| compound | space group | case | observed | theory | remark | result |
|---|---|---|---|---|---|---|
| Cs2AgTaS4 | Fddd | +3% uniaxial strain along [001] | Cs2AgTaS4 (Fddd): a = 5.976, b = 14.098, c = 24.61 Å (diffraction, on the paper's own axes) | PBEsol | - | lattice parameter a 5.870 Å; b lattice parameter 13.91 Å; c 25.13 Å; D_calc 4.421 g/cc; average nearest-neighbor distance 2.624 Å; shortest Ta nearest-neighbour distance 2.290 Å |
| AlF₆K₂Na | Fm-3m | (110)-plane biaxial strain: +3% | - | revPBE+D3(BJ) | - | E_strain 6.751 meV/atom; avg. in-plane stress (+ = tension) 2.468 GPa |
| FeSe₄Ta | - | ultrathin sheet, +1.2% uniaxial strain along the shortest lattice vector | - | r2SCAN | - | calculated Eg 0.00 eV |
| AlAsGa₃P₃ | P3m1 | - | - | PBEsol | doubtful | static dielectric constant ε0 12.5 |
| MnSSe | P2/m | - | - | vdW-DF-C09 | - | average volume per atom 18.1 Å³/atom |
| Al₂GaInO₆ | R3 | P = 6 GPa | - | PBEsol | - | lattice parameter a 4.993 Å; c 13.26 Å; D_calc 5.819 g/cc; average nearest-neighbor distance 1.907 Å |
| rutile F₂Fe | - | - | volume 12.16 Å³/atom (diffraction) | MACE-MPA-0 (machine-learned potential) | not the ground state | average volume per atom 12.9 Å³/atom |
| Si₆Ta₂Ti | C222 | -2% uniaxial deformation along [010] | - | PBE | - | lattice parameter a 4.785 Å; b lattice parameter 8.126 Å; c 6.615 Å; D_calc 7.466 g/cc; average nearest-neighbor distance 2.572 Å; shortest Si nearest-neighbour distance 2.554 Å |
| CdNiO₄ | Imma | P = 6 GPa | - | LDA | - | average volume per atom 12.2 Å³/atom |
| NbSSe | P3m1 | - | - | PBE+D3(BJ) | - | lattice parameter a 3.360 Å; c 23.92 Å; D_calc 5.793 g/cc; average nearest-neighbor distance 2.518 Å |
| FeMnTe₂ | P-3m1 | uniaxial strain ∥ [0001]: +1%, transverse dimensions constant | - | LDA | - | average Fermi velocity 2.899 10⁵ m/s; maximum local spin moment 4.012 μ_B |
| macedonite (O₃PbTi) | - | -0.5% uniaxial deformation along [001] | unstrained O3PbTi (P4mm): volume 12.63 Å³/atom (diffraction) | PBEsol | - | average volume per atom 12.6 Å³/atom |
| L12 FePd₃ | Pm-3m | - | saturation moment per atom 1.1 μB (Cu3Au type, polycrystal, atomically ordered, extrapolated to 0 K, magnetisation) | PBE | - | magnetic moment 1.08 Bohr magnetons per atom |
| Mo₂NbReS₈ | Imm2 | - | - | PBE+D3(BJ) | - | average volume per atom 17.4 Å³/atom |
| hcp Ru | P63/mmc | - | - | GFN1-xTB (tight binding) | - | lowest zone-centre optic mode frequency (negative when imaginary) 158.7 cm^-1 |
| 3R-MoS₂ | R3m | - | MoS2 (P63/mmc): formation enthalpy -275.4 kJ/mol (298 K) | rev-vdW-DF2 | - | E_form -1.06 eV/atom |